Simulation summary

## ordered Sn₀.₂₅Ge₀.₇₅C₂ in P3m1
DFT (r2SCAN) results
cell volume per atom: 11 Å^3/atom

## KLu₂F₇ in Cmmm
DFT (r2SCAN) results
remark: doubtful: two programs disagree under PBEsol
cell volume per atom: 16 Å^3/atom

## YLuPAsO₈ in I4̄m2
DFT (PBEsol) results
cell volume per atom: 12 Å^3/atom

## CaSn2Se3 in P-3m1
PET-MAD-S 1.6 (machine-learned potential) results
cell volume per atom: 27 Å^3/atom

## ordered Ta₁.₅Nb₀.₅W in P4/mmm
hybrid DFT (HSE06) results
cell volume per atom: 17 Å^3/atom

## Ni3N in P6322, +2.4% biaxial strain in the (10-10) plane
PET-OMAD-S (machine-learned potential) results
cell volume per atom: 10 Å^3/atom

## HfTiMoNi in P4mm
DFT (PBEsol) results
cell volume per atom: 15 Å^3/atom

## orthorhombic HgO
r2SCAN+D3(BJ) results
cell volume per atom: 16 Å^3/atom
observed: volume 16.07 Å³/atom (diffraction)

## FrAgF₅ in C2/m
SOGGA11 results
remark: doubtful: it relaxed to a cell whose proportions differ from the given one's by over 8%
cell volume per atom: 25 Å^3/atom

## In₂Ga₂N₃Sb in R3m
r2SCAN+SOC results
cell volume per atom: 17 Å^3/atom

## W₆AlGe in Pm3̄
hybrid DFT (HSE06) results
cell volume per atom: 15 Å^3/atom

## Ag₂CuAsS₄ in I4̄2m
DFT (LDA) results
cell volume per atom: 20 Å^3/atom

## L12 ZrAl₃ in Pm3̄m, at 3 GPa
hybrid DFT (HSE06) results
cell volume per atom: 17 Å^3/atom
observed: ZrAl3 (I4/mmm) at ambient pressure: volume 17.28 Å³/atom (diffraction)

## SnPtS₂Se₂ in C2/m
rVV10 results
cell volume per atom: 24 Å^3/atom

## ordered ScAl₀.₂₅Ga₀.₇₅ in Cm, at 20 GPa
DFT (r2SCAN) results
cell volume per atom: 16 Å^3/atom

## IrSb2 in Fm-3m
WC results
cell volume per atom: 22 Å^3/atom

## Au2AgZn in P4/mmm, at 9 GPa
PET-MAD-S 1.6 (machine-learned potential) results
cell volume per atom: 16 Å^3/atom

## BaMgAg in P4/nmm
HISS results
cell volume per atom: 33 Å^3/atom

## BaMg in Pm3̄m
SCAN results
cell volume per atom: 41 Å^3/atom

## AgAl5 in P-1
DFT (PBEsol) results
cell volume per atom: 16 Å^3/atom

## NbMoCN in R3m
r2SCAN+rVV10 results
cell volume per atom: 11 Å^3/atom

## SrCu2Te2 in Fmmm
PET-OMat-S (machine-learned potential) results
cell volume per atom: 25 Å^3/atom

## Cs2CaZn2Se3S in Cm
DFT (PBEsol) results
cell volume per atom: 28 Å^3/atom

## AgIn₃As₂S₂ in P4̄m2, at 4.5 GPa
optPBE-vdW results
cell volume per atom: 26 Å^3/atom